Ni$_{2}$Pd$_{3}$PtSi$_{3}$ [#38], biaxial ε$_{∥}$ = +1.5%, (001) plane by PBEsol -> density of states within about 0.2 eV of the Fermi energy 0.247 states/eV per atom, strain energy 3.668 meV/atom, ⟨σ$_{∥}$⟩ (tension positive) 3.295 GPa
Co$_{3}$MoSi$_{4}$ [#146], biaxial ε$_{∥}$ = -1%, (0001) plane by PBEsol -> computed electronic band gap 0.0 eV
ZnSiBiSb [#24] by PBEsol -> ΔE$_{f}$ 0.2 eV/atom
Al$_{3}$InN$_{2}$P$_{2}$ [#35], keeping the InAl$_{3}$N$_{2}$As$_{2}$ lattice by LDA -> computed electronic band gap 0.0 eV
CoCa$_{2}$I$_{6}$ [#162], P = 1 GPa by r2SCAN+rVV10 -> volume per atom 36 Å^3/atom
BiAsSe$_{3}$ [#11] by PBEsol+D3(BJ) -> hole effective mass m$_{h}$* harmonically averaged over directions 0.456 m_0
Mo$_{2}$ReTe$_{6}$ [#12] by rev-vdW-DF2 -> density of states within about 0.2 eV of the Fermi energy 0.600 states/eV per atom
Ni$_{5}$Pt$_{4}$ [#87] by PBEsol -> calculated density 15.45 g/cm3, average distance from each atom to its closest neighbor 2.498 Å, a-axis lattice constant 9.295 Å, c-axis length 2.671 Å, average distance from the Pt site to its 13 nearest neighbors 2.728 Å
L12 Pt$_{3}$V by CHGNet 0.3.0 (machine-learned potential) -> volume per atom 15 Å^3/atom; vs experiment: volume = 14.59 Å³/atom (diffraction)
In$_{2}$ZnAg$_{2}$S$_{5}$ [#8] by r2SCAN -> ΔE$_{f}$ -0.6 eV/atom
CrLaC$_{2}$ [#38], 120° magnetic spiral by PBEsol -> net magnetization 0.0 μB/atom
MgHg7S4Se4 [P3m1], +2.4% biaxial strain in the (11-20) plane, other dimensions held by PBEsol -> computed electronic band gap 0.0 eV
MgLi$_{2}$SiTe$_{4}$ [#82], keeping the Li$_{2}$MgGeTe$_{4}$ lattice by PBEsol -> VRH shear modulus G 9.67 GPa, Hill-averaged Young's modulus 25.71 GPa, single-crystal elastic constant C11 34.16 GPa, single-crystal elastic constant C12 18.24 GPa, single-crystal elastic constant C13 22.21 GPa
AlInCu$_{2}$S$_{2}$Se$_{2}$ [#1], P = 6 GPa by PET-OMAD-S+D3(BJ) (machine-learned potential) -> volume per atom 19 Å^3/atom
H$_{5}$NCl$_{2}$ [#44], +3.6% [010]/[001] shear strain by r2SCAN+D3(BJ) -> computed direct band gap 6.193 eV
VTaNb$_{3}$N$_{5}$ [#8], biaxial ε$_{∥}$ = -2%, (001) plane by PET-OMAD-S (machine-learned potential) -> strain energy 17.27 meV/atom, ⟨σ$_{∥}$⟩ (tension positive) -14.09 GPa
GaCu$_{2}$YCa [#44], keeping the CaYIr$_{2}$Ga lattice by r2SCAN-L -> density of states within about 0.2 eV of the Fermi energy 0.586 states/eV per atom
ZnO by HSE06 -> volume per atom 12 Å^3/atom; vs experiment: volume = 11.90 Å³/atom (293 K, diffraction)
AuRuTaMg [#216], keeping the MgTaRuIr lattice by LDA -> computed electronic band gap 0.0 eV
Bi$_{4}$SrBaO$_{12}$ [#12] by mBJ -> conduction-band effective mass 0.65 m_0
AlCu$_{2}$Hf$_{2}$SiAs$_{2}$ [#115] by r2SCAN+SOC -> volume per atom 16 Å^3/atom
C14H4Te12 [P-1] by r2SCAN+D3(BJ) -> volume per atom 21 Å^3/atom
AlRuCo [#107] by MACE-MPA-0 (machine-learned potential) -> lowest Γ-point phonon frequency excluding acoustic modes (imaginary reported as negative) 146.5 cm⁻¹
YbKSe$_{2}$ [#194] by PBEsol -> volume per atom 27 Å^3/atom; vs experiment: YbKSe2 (R-3m): volume = 27.68 Å³/atom (293 K, diffraction)
YInHf2O7 [Imma], on the lattice of YInIr2O7 by r2SCAN -> average distance from each atom to its closest neighbor 2.052 Å, average distance from the Hf site to its 6 nearest neighbors 2.018 Å
CuAgCs$_{2}$Te$_{2}$ [#187] by AM05 -> conduction-band effective mass 0.10 m_0
VTiCSi [#164] by HSE12s -> density of states within about 0.2 eV of the Fermi energy 0.314 states/eV per atom
C$_{16}$H$_{10}$ZnN$_{4}$O$_{2}$ [#2], P = 2 GPa by r2SCAN+D3(BJ) (remark: without LO-TO splitting) -> ω$_{max}$(Γ) 3228 cm⁻¹
Bi4Sb2Se9 [Cm] by LDA -> ΔE$_{f}$ -0.4 eV/atom
SnK$_{2}$As$_{2}$ [#72], +1.6% [010] uniaxial strain, lateral dimensions fixed by r2SCAN -> computed electronic band gap 1.3 eV
Sr2Nb2O7 [Cmc21] by r2SCAN0 -> computed direct band gap 5.426 eV; vs experiment: band gap = 4.0 eV (layered perovskite)
Al$_{3}$GaBP$_{5}$ [#160], biaxial ε$_{∥}$ = -1%, (10$\bar{1}$0) plane by r2SCAN -> conduction-band effective mass 0.22 m_0